First-principles data

formula	symmetry	case	observed	theory	remark	result
monoclinic MnRh2O4	P2/m	-	-	r2SCAN+U	-	enthalpy of formation -1.19 eV per atom
hexagonal MoZn2	P63/mmc	-	-	r2SCAN	-	resistivity ρ at 300 K 45.4 uOhm cm
NaSr4Al2B8O18Cl3	P42nm	-	-	r2SCAN	-	enthalpy of formation -2.89 eV per atom
monoclinic Cs2ZnHfTe4	C2/c	-	-	r2SCAN+rVV10	-	net magnetic moment μ 0.00 μB per atom
orthorhombic ordered Zr0.5Ti0.5O2	Pca21	-	ZrTiO4 (Pbcn): formation enthalpy = -2024.1 kJ/mol, or -3.4964 eV/atom (298 K)	HSE06	-	enthalpy of formation -3.38 eV per atom
orthorhombic CuCdMnPtO6	Pmma	-	-	r2SCAN+rVV10, from the elastic constants	-	longitudinal sound velocity vl (polycrystalline average) 6.11 km/s; vt (polycrystal) 2.95 km/s; elastic Debye temperature 439 K
orthorhombic DyPtAl	Pnma	-	-	r2SCAN	-	Drude plasma frequency calculated with r2SCAN 3.60 eV; 300 K resistivity of 8-nm-wide square nanowires calculated with the r²SCAN functional 43.3 uOhm cm; phonon-limited resistivity at 77 K from the Ziman formula (r2SCAN) 6.34 uOhm cm; Drude momentum relaxation time at T = 300 K calculated with r²SCAN 11.2 fs; phonon-limited TCR at 300 K 0.355 % per K; maximum-to-minimum directional resistivity ratio from the r²SCAN functional 2.01
rhombohedral MgWMoN4	R3m	(0001)-oriented surface	-	r2SCAN	may be polar	surface formation energy 2.25 J/m²
trigonal In2GaAsS3	P3m1	-	-	HSE06+D3	-	net magnetic moment μ 0.00 μB per atom
cubic CdS	F-43m	temperature: 300	CdS (hexagonal, P63mc): thermal conductivity = 15.9 W/(m K) (single crystal, 298 K)	Boltzmann equation in PET-MAD, on a structure that the potential relaxed and DFT didn't	-	mean phonon thermal conductivity κph at 300 K from the Peierls-Boltzmann equation with a learned interatomic potential 14.21 W/m-K; maximum directional lattice thermal conductivity κ_lat at T = 300 K (BTE with MLIP force constants) 14.21 W/m-K; smallest eigenvalue of κ_lat (ML potential, phonon BTE, T = 300 K) 14.21 W/m-K; lattice thermal conductivity anisotropy ratio κ_max/κ_min at 300 K (BTE, machine-learned potential) 1.00; Tr(κL)/3 of the isotope-pure crystal at 300 K from the phonon Boltzmann equation with an ML interatomic potential 14.93 W/m-K; mean relative phonon linewidth at 300 K (BTE, machine-learning potential) 1.02 %
monoclinic KTlRe2O8	P21	-	-	HSE06	-	calculated direct band gap 4.65 eV
cubic LiTiPtIn	F-43m	-	-	r2SCAN	-	bulk modulus B0 115 GPa
tetragonal YMn2Si2	I4/mmm	-	-	PBEsol	-	largest phonon-limited transport spin polarisation along any direction 0.00 %; abs(mean current spin polarization), e–ph scattering only 0.00 %; phonon-limited resistivity along the most conductive direction at 300 K 25.82 uOhm cm
KAsS2	C2/c	-	-	r2SCAN+rVV10	-	cell volume per atom 27.5 A^3/atom
Co6AlGe	P4/mmm	(100) surface	-	r2SCAN	-	surface formation energy 1.96 J/m²
rhombohedral Co3BeSi4	R-3m	-	-	r2SCAN with the coupling to phonons	-	electronic specific heat coefficient γ calculated with r2SCAN 11.31 mJ/(mol K²)
hexagonal SrHgZn4	P-6m2	(21-32)-oriented surface	-	r2SCAN	-	surface formation energy 0.82 J/m²
hexagonal La2Ti4O11	P63	-	-	r2SCAN	-	enthalpy of formation -3.48 eV per atom
B2 PdIn	-	-	formation enthalpy = -122.8 kJ/mol (powder, 320 K, liquid-tin solution calorimetry)	PBEsol	-	enthalpy of formation -0.53 eV per atom
orthorhombic Pb3O4	Pbam	-	Pb3O4 (minium, tetragonal, P42/mbc): density = 8.9 g/cm³; Pb3O4 (tetragonal, P42/mbc): cohesive energy = 3.3927 eV per atom (0 K)	r2SCAN	-	ρ_calc 9.55 g/cm3; E_compound − E_competing phases 35 meV/atom; E_coh per atom 3.96 eV per atom
rhombohedral Sc2MgIr2Sb2	R-3m	(01-15)-oriented surface	-	r2SCAN	-	work function Φ 4.10 eV
tetragonal Y3InO4Br2	P4/mmm	-	-	r2SCAN	-	enthalpy of formation -2.94 eV per atom
orthorhombic AgBiO2	Aem2	(100)-oriented surface	-	r2SCAN+rVV10	-	surface formation energy 0.91 J/m²
chalcopyrite MgSiN2	I-42d	-	-	DD-RSH-CAM	-	calculated excess of the smallest direct bandgap over the fundamental bandgap at the DD-RSH-CAM level 0.22 eV